Calculated properties

tetragonal CuNiZn2 in P4/mmm
functional: r²SCAN+rVV10
density of states within about 0.2 eV of the Fermi energy: 0.408 states/eV per atom
Fermi-surface average of vF: 6.735 10⁵ m/s

cubic Ca3InN in Pm-3m
functional: r²SCAN+D3(BJ)
density of states within about 0.2 eV of the Fermi energy: 0.602 states/eV per atom

L10 CoPt
functional: BEEF-vdW
remark: without LO-TO splitting
highest Γ-point phonon frequency: 204 cm⁻¹

rhombohedral Al5Ga2P7 in R3m, same cell size and shape as Ga2Al5As7
functional: revTPSS
theoretical direct band gap: 1.698 eV

vaterite calcium carbonate (Ama2 model)
functional: hybrid DFT (HSE06)
atomic volume: 13 A^3/atom
experiment: volume = 12.22 Å³/atom (diffraction)

Y2Fe4SiGe3 in Amm2
functional: DFT-PBEsol
remark: doubtful
spin polarization around the Fermi energy: -29.31 %

monoclinic C2NbZr2 in C2/c
functional: DFT (r2SCAN)
electron-phonon coupling parameter: 0.350
electron mean free path at 300 K: 6.883 nm

rhombohedral Cd2KMg2P3 in R-3m
functional: HISS
electron effective mass m*: 0.34 m0